First-principles data

| Compound | Space group | System | Method | B0 [GPa] | measured |
|---|---|---|---|---|---|
| hcp Tl | - | - | HSEsol | 38 | bulk modulus 35.9 GPa (298 K, isothermal) |
| cubic BN | - | - | PET-OMAD, Reuss's bound at 300 K, on a structure that the potential relaxed and DFT didn't | 351 | bulk modulus 395 GPa (zinc blende, single crystal, 295 K, x-ray diffraction in diamond anvil cell) |
| B2 TiNi | Pm-3m | on the r2SCAN structure | RPA | 161 | bulk modulus 140 GPa (B2) |
| FK | #225 | - | LAK | 42 | bulk modulus 31.7 GPa (295 K, average of room-temperature measurements in Landolt-Börnstein) |
| delta-AlHO₂ | #31 | - | HSE06+D3 | 184 | bulk modulus 162.9 GPa (single crystal, Brillouin scattering) |
| chalcopyrite GeP₂Zn | - | - | revPBE | 70 | bulk modulus 79 GPa (energy-dispersive x-ray diffraction in a diamond anvil cell) |
| Br₃CsMn | #194 | - | r²SCAN | 15 | - |
| LiN₃ | #12 | - | HSEsol, Reuss's bound, as under hydrostatic pressure | 33 | bulk modulus 19.1 GPa (equation of state) |